Simulation summary

formula  space group  case  observed  theory  cell volume per atom [Å^3/atom]
TiRh5As  P4/mmm  -  -  r2SCAN  14.6
europium aluminum hydride (EuAl2H8)  I4/m  -  -  r2SCAN  16.0
strontium uranium oxide (SrU2O6)  P3112  nonmagnetic calculation  -  r2SCAN  13.2
(SBr2Cl)(SO3Cl)  P-1  -  -  r²SCAN+D4  22.7
potassium silver oxide (KAgO2)  Cmcm  -  -  r2SCAN  18.8
Pb2As2O7  C2  -  -  r2SCAN  16.5
strontium iridium phosphide (SrIr2P2)  P3121  -  -  PBE  18.9
hafnium antimonide (Hf3Sb)  Pm-3n  -  -  PBE  21.7
KAsO3  I4132  -  KAsO3 (P21/c): volume 17.18 Å³/atom (100 K, diffraction)  r2SCAN  12.2
cerium molybdenum iridium silicide (CeMoIr4Si2)  Immm  -  -  r2SCAN  16.2
TiTaO4  Cmmm  -  -  r²SCAN+rVV10  11.1
CaH(BH4)  Pmn21  -  -  r2SCAN  9.3